Calculated properties

BLYP gives wurtzite AlSb in P63mc a calculated band gap of 0.85 eV. In the lab, AlSb (F-43m) shows a band gap of 1.62 eV (300 K).
PBEsol predicts that indium nitride in P-6m2 has a volume of 13.0 Å³/atom. In experiments on InN (P63mc), the volume is 15.39 Å³/atom (diffraction).
rev-vdW-DF2 gives Mo2 S1 Se3 in Imm2 (-1% (010) biaxial strain) a hole mass (harmonic mean over directions) of 1.022 m_e, an energy relative to the unstrained cell of 3.029 meV/atom and a mean in-plane stress, positive in tension of -2.334 GPa.
PBE gives Cd3 Se4 Zn1 in P3m1 a volume of 28.3 Å³/atom.
HSE06@PBE predicts that Mg1 O3 Zn2 in P3m1 (+0.75% (0001) biaxial strain) has a calculated band gap of 2.92 eV. When Mg1 O3 Zn2 (alloy, P63mc) is measured, the band gap is 3.99 eV (film, optical transmission).
GFN1-xTB (tight binding) predicts that zincblende gallium arsenide (under uniaxial strain of +0.8% in the [110] direction) has an energy relative to the unstrained cell of 0.340 meV/atom and a uniaxial stress, positive in tension of 0.592 GPa.
vdW-DF-C09 gives Ge2N2O in Cmc21 (-0.5% uniaxial strain along [001]) an electron effective mass of 0.32 m_e.
r2SCAN gives S4 Ti1 W1 in Imma (at p = 5 GPa) a longest distance from S to its first shell of neighbours of 2.406 Å and a change in volume of -6.549 %.
mBJ predicts that chalcopyrite beryllium silicon nitride (remark: doubtful) has an electron effective mass of 0.39 m_e.
rev-vdW-DF2 predicts that α-germanium selenide has an electron effective mass of 0.23 m_e.
MACE-MPA-0 (machine-learned potential) gives Ba2 Hf1 O6 Zr1 in P4/mmm a volume of 15.1 Å³/atom.
MACE-MPA-0 (machine-learned potential) predicts that Ca2 O6 Ti1 Zr1 in P4/mmm has a lowest optical phonon at the zone centre (negative if imaginary) of -201.0 cm⁻¹.
rev-vdW-DF2 predicts that Ag2PbSbI in P3m1 has a calculated smallest direct gap of 0.587 eV.
rev-vdW-DF2 predicts that Mn1 O3 P1 in C2/m has a formation energy of -1.74 eV/atom.
PBEsol gives TiPtPd2Si4 in Pm a density of states within about 0.2 eV of the Fermi level of 0.505 states/eV per atom.
PBE predicts that cesium strontium bromide in Pnma (+2% (001) biaxial strain) has a volume of 43.1 Å³/atom.
vdW-DF-cx predicts that Al8Te2Se3S3 in Cm (-2.25% biaxial strain in the (100) plane) has a hole mass (harmonic mean over directions) of 0.349 m_e.
PBEsol predicts that Ge2 N4 Si1 in Cc has an electron effective mass of 0.30 m_e.
SevenNet-l3i5 (machine-learned potential) gives Mg4 O7 Zn3 in Cm (under uniaxial strain of +1.5% in the [001] direction) an energy relative to the unstrained cell of 1.678 meV/atom and a uniaxial stress, positive in tension of 3.673 GPa.
BLYP predicts that NbMoCo6 in P-6m2 has a density of states within about 0.2 eV of the Fermi level of 0.903 states/eV per atom, a spin polarisation near the Fermi level of 9.61 % and a largest spin moment on one atom of 0.349 μB.
PBE gives Mg8Fe4B in Fd-3m a volume of 17.3 Å³/atom.
LDA predicts that Bi1 Li1 Se3 in R-3c has a density of states within about 0.2 eV of the Fermi level of 0.527 states/eV per atom.
MACE-MPA-0 (machine-learned potential) gives Mg2CdZnO4 in P4/mmm (-0.5% biaxial strain in the (100) plane) a volume of 11.0 Å³/atom.
PBEsol predicts that GaScO3 in C2/m (on the lattice of GaAlO3) (remark: doubtful) has a hole mass (harmonic mean over directions) of 0.992 m_e.